At the PBE+D3(BJ) level, BiSbCl<sub>3</sub>I<sub>3</sub> (#143) shows a bulk modulus B<sub>0</sub> of 10 GPa.
According to PBE+D3(BJ), wurtzite CdSe (#186) has a bulk modulus B<sub>0</sub> of 51 GPa. In the lab, it shows a bulk modulus of 53 GPa (wurtzite).
According to PBEsol, ordered Sc<sub>0.6</sub>In<sub>0.4</sub>N (#139) has a bulk modulus B<sub>0</sub> of 198 GPa.
At the SevenNet-l3i5 (machine-learned potential) level, the chromium silicide Cr<sub>3</sub>Si (#225) shows a bulk modulus B<sub>0</sub> of 220 GPa.
At the MEAM (force field) level, the Mn-Fe compound MnFe<sub>2</sub> (#65) shows a bulk modulus B<sub>0</sub> of 157 GPa.
At the PBE level, rock-salt ZnO (Fm-3m) (remark: doubtful) shows a bulk modulus B<sub>0</sub> of 166 GPa. In experiments on ZnO (Fm-3m), the bulk modulus is 202.5 GPa (powder, 300 K, high-pressure X-ray diffraction).
At the MACE-MPA-0 (machine-learned potential) level, FeNiO2 (C2/m) (remark: doubtful) shows a bulk modulus B<sub>0</sub> of 191 GPa.
According to PBEsol, InAlN2 (P-4m2) has a bulk modulus B<sub>0</sub> of 166 GPa.
At the PET-MAD-S 1.6 (machine-learned potential) level, the lead tin selenide Pb<sub>4</sub>SnSe<sub>5</sub> (#139) shows a bulk modulus B<sub>0</sub> of 48 GPa.
According to SevenNet-l3i5 (machine-learned potential), MgCd<sub>2</sub>S<sub>2</sub>Se (#156) has a bulk modulus B<sub>0</sub> of 49 GPa.
At the PET-OMat-S (machine-learned potential) level, ordered Ga<sub>0.25</sub>Al<sub>0.75</sub>Sb (#38) shows a bulk modulus B<sub>0</sub> of 49 GPa.
According to PET-MAD-S 1.6 (machine-learned potential), the hafnium tungsten nitride HfWN (#8) has a bulk modulus B<sub>0</sub> of 265 GPa.